First-principles data

Calculations on VKCs2Cl6 in Fm-3m with MACE-MPA-0 (machine-learned potential) yield a compression modulus of 14 GPa.
With HISS, we obtain for CoRh7 in Fm-3m (remark: not the ground state; without LO-TO splitting) a maximum zone-center phonon frequency (no LO-TO splitting) of 256 cm⁻¹.
Calculations on Hf4Se2TeS5 in Cm with DD-r2SCANH yield a calculated min. direct gap of 1.230 eV.
With DFT (LDA), we obtain for VRb2F4 in I4/mmm (collinear up-up-down state) a max. atomic spin moment m_s of 2.596 Bohr magnetons and a total energy difference ΔE relative to the FM-initialised state of -54.92 meV per V atom.
With DFT-PBEsol, we obtain for CaTa3N in Cmcm a Debye characteristic temperature from elastic data of 313.2 K.
With DFT-r2SCAN, we obtain for ScTiPd6 in P4/mmm (-1% biaxial strain in the (001) plane) a lattice parameter a of 3.899 Å, a lattice constant c of 7.976 Å, a mass density of 10.02 g/cm3, an average nearest-neighbor distance of 2.746 Å, a minimum first-shell coordination distance d_min of Ti of 2.743 Å and a first-shell Ti bond distance (max.) of 2.757 Å.
With DFT-PBEsol, we obtain for Ga7N2P5 in I-4m2 (uniaxial [001] strain of +2.25%) an atomic volume of 17.4 A^3/atom.
Calculations on RePt2SSe5 in P3m1 with DFT (LDA) yield an atomic volume of 19.1 A^3/atom.
Measurements on C10H6S2 (P-1) find a volume of 11.80 Å³/atom (298 K, diffraction). Calculations on C10H6S2 in P-1 with r2SCAN+D3(BJ) yield an atomic volume of 11.1 A^3/atom.
Calculations on C8H2Cl4O4 in C2/m (at a pressure of 4.5 GPa) with evGW0@r2SCAN yield a calculated band gap of 5.60 eV.
Calculations on GaB5P6 in P3m1 with DFT-HSE06 yield a mean density of states in a window of roughly ±0.4 eV centred on E_F of 0.042 states/eV per atom.
With vdW-DF3-opt1, we obtain for TcPt3O6 in Cmmm (-3% biaxial strain in the (010) plane) a mean density of states in a window of roughly ±0.2 eV centred on E_F of 0.501 states/eV per atom, a strain energy E_s of 20.09 meV atom⁻¹ and a mean in-plane normal stress in the tension-positive convention of -8.620 GPa.
Calculations on C4H4As8 in P21/c with rVV10 yield an atomic volume of 18.5 A^3/atom.
With r2SCAN0, we obtain for CrNiF6 in R-3 (-3% biaxial strain in the (0001) plane, other dimensions held) a magnetic moment per atom of 0.00 μB/atom.
Calculations on Al4Ga3LiCa2 in P-4m2 with DFT-HSE06 yield an atomic volume of 20.1 A^3/atom.
With DFT-r2SCAN, we obtain for PbSnTe2 in Pmm2 an atomic volume of 33.9 A^3/atom.
Measurements on ReO3 (Pm-3m) find a shear modulus of 110.4 GPa (cubic, 300 K, Hill average from single-crystal elastic constants, ultrasonic pulse) and a Poisson's ratio of 0.212 (cubic, 300 K, Hill average from single-crystal elastic constants, ultrasonic pulse). Calculations on cubic ReO3 in Pm-3m with DFT-r2SCAN yield a mean density of states in a window of roughly ±0.4 eV centred on E_F of 0.218 states/eV per atom, an isotropic shear modulus μ (Hill approximation) of 133.3 GPa, a modulus of elasticity (Hill average) of 341.4 GPa, a ν_H of 0.281, a polycrystalline longitudinal sound velocity of 7.746 km/s and a S-wave velocity of the polycrystalline material of 4.277 km/s.
With MS2, we obtain for MoPdO4 in P2/c a mean density of states in a window of roughly ±0.4 eV centred on E_F of 0.401 states/eV per atom.
With MVS, we obtain for BaAt2 in P-3m1 an electron effective mass m* of 0.74 mₑ.
Calculations on Ge2Cd2SeTe3 in P3m1 with r2SCAN+rVV10 yield a calculated band gap of 0.00 eV.
Calculations on Cs3TaS4 in I-42m with DFT (LDA) yield a m_h* (harmonic average over directions) of 1.659 mₑ.
With DFT-PBEsol, we obtain for Bi2CuKO2Se2 in P-4m2 (fixed AgCuBi2O2Se2 cell) an electron effective mass m* of 0.20 mₑ.
Calculations on FeSrBa2S6 in I4/m with OFR2 yield a mean density of states in a window of roughly ±0.2 eV centred on E_F of 0.667 states/eV per atom, a spin polarization near the Fermi level of -68.41 % and a max. atomic spin moment m_s of 2.221 Bohr magnetons.
Calculations on Rb4K8SbAsBi2 in Imm2 (at 4 GPa) with MACE-MPA-0 (machine-learned potential) yield an atomic volume of 36.1 A^3/atom.
Calculations on InAl3P3As in Pmm2 with DFT-PBEsol yield an atomic volume of 22.2 A^3/atom.
Calculations on CdAsI in P21/m (-3% equibiaxial strain in (001)) with rVV10 yield a mean density of states in a window of roughly ±0.2 eV centred on E_F of 0.172 states/eV per atom, a strain energy E_s of 7.967 meV atom⁻¹ and a mean in-plane normal stress in the tension-positive convention of -1.261 GPa.
With DFT-PBEsol, we obtain for MgSc2Ir in P4/mmm an atomic volume of 19.9 A^3/atom.
Calculations on Pb2MgZnS4 in Pm with DFT (LDA) yield a m_h* (harmonic average over directions) of 0.883 mₑ.
With DFT-HSE06, we obtain for BiAlPt2ZrHf in I-4 (uniaxial [001] strain of -2%) a calculated band gap of 1.12 eV.
Experiment gives PVO4 (Cmcm) a = 5.232, b = 7.774, c = 6.285 Å (X-ray diffraction, on the paper's own axes). Calculations on PVO4 in Cmcm with DFT-HSE06 yield a mass density of 4.013 g/cm3, an average nearest-neighbor distance of 1.700 Å, a lattice parameter a of 5.228 Å, a unit-cell edge length b of 8.654 Å, a lattice constant c of 5.339 Å and an average P-site bond length (6 nearest neighbors) of 1.721 Å.
Calculations on Au2Rh2Ca4CN in I4/mmm with DFT-PBEsol yield a formation energy per atom of -0.59 eV/atom.
Calculations on orthorhombic SiS2 (-3% equibiaxial strain in (010)) with SevenNet-0+D3(BJ) (machine-learned potential) yield a strain energy E_s of 6.546 meV atom⁻¹ and a mean in-plane normal stress in the tension-positive convention of -1.513 GPa.